Computed values

Within PET-OMat-S (machine-learned potential), Sn2SiGe3 [Imm2] (+1% biaxial strain parallel to (001)) is found to have an average volume per atom of 27.5 Å³/atom.
Al5B2P7 [Imm2] was studied in PBEsol, where its average volume per atom equals 17.6 Å³/atom.
Within PBEsol, Ti2Ga2SnGe [P4mm] (-1% [110] uniaxial strain) is found to have an average volume per atom of 17.5 Å³/atom.
NbRuN2 [P-6] (at 6 GPa) was studied in PET-OMat-S (machine-learned potential), where its average volume per atom equals 11.0 Å³/atom.
Within PET-OMat-S (machine-learned potential), ScGa2N3 [P3m1] is found to have an average volume per atom of 12.7 Å³/atom.
CaCdSi2O6 [C2/c] was studied in PBE+D3(BJ), where its average volume per atom equals 12.2 Å³/atom.
Ga7AlP8 [P3m1] (-1% biaxial strain parallel to (0001)) was studied in GFN1-xTB (tight binding), where its average volume per atom equals 22.0 Å³/atom.
Within PBE, ZrTiTa2Ir4Si4 [Pm] (-1% biaxial strain parallel to (001)) is found to have an average volume per atom of 15.0 Å³/atom.
Within PET-OMat-S (machine-learned potential), Pt6GeSi2 [P-62m] is found to have an average volume per atom of 15.3 Å³/atom.
ε-GaTe was studied in CHGNet 0.3.0+D3(BJ) (machine-learned potential), where its average volume per atom equals 29.7 Å³/atom. In experiments on GaTe (C2/m), the volume is 29.94 Å³/atom (diffraction).
NbNiSi [F-43m] was studied in SevenNet-0 (machine-learned potential), where its average volume per atom equals 15.1 Å³/atom.
Ga5P2As2Sb [I-4m2] (+3.6% biaxial strain parallel to (001)) was studied in PBEsol, where its average volume per atom equals 23.5 Å³/atom.
Within PBEsol, AsTaO4 [Cmmm] is found to have an average volume per atom of 12.0 Å³/atom.
Within SevenNet-l3i5 (machine-learned potential), Sr3CrN3 [P6_3/m] (+2% [0001] uniaxial strain) is found to have an average volume per atom of 20.8 Å³/atom.
Ga3AsSb2 [I-4m2] (-3% biaxial strain parallel to (001)) was studied in LAK, where its average volume per atom equals 27.4 Å³/atom.
CdZnTe2 [P3m1] was studied in PET-OMAD-S (machine-learned potential), where its average volume per atom equals 31.1 Å³/atom.